Within MACE-MPA-0 (machine-learned potential), AlPd4U (space group F-43m) (remark: without LO-TO splitting) is found to have a top optical phonon of 287 cm-1. Al2Mn3PdZr2 (space group P3m1) (+1.6% biaxial strain parallel to (10-10)) was studied in HSE06, where its calculated band gap equals 0.00 eV. Within SevenNet-0 (machine-learned potential), FO4Rb3 (space group I4/mmm) is found to have an energy of formation of -1.32 eV/atom. Within rev-vdW-DF2, I3TlZn (space group C2/m) is found to have a mean electron mass of 0.39 m_e. CoNi (space group P4/nmm) was studied in EAM (force field), where its volume equals 11.6 Å³/atom. Within r²SCAN, F6GaKNi (space group P312) is found to have a net moment of 0.22 μB/atom. Within HSE06+D3(BJ), C14H4S12 (space group P-1) (-3% biaxial strain in the (001) plane) is found to have a calculated smallest direct gap of 1.925 eV. hcp Ni (space group P6_3/mmc) (biaxially strained by -3% in the (10-10) plane, cell otherwise fixed) was studied in PBEsol, where its density of states within about 0.2 eV of the Fermi level equals 1.917 states/eV per atom, its mean Fermi velocity equals 1.993 10⁵ m/s, its spin polarisation near the Fermi level equals -82.67 %, its largest spin moment on one atom equals 0.579 μB, its energy relative to the unstrained cell equals 33.94 meV/atom and its mean in-plane stress, positive in tension equals -18.59 GPa. Experiment gives unstrained Ni (Fm-3m) an ordered moment of 0.6 μB (for Ni, reduced to saturation at 0 K).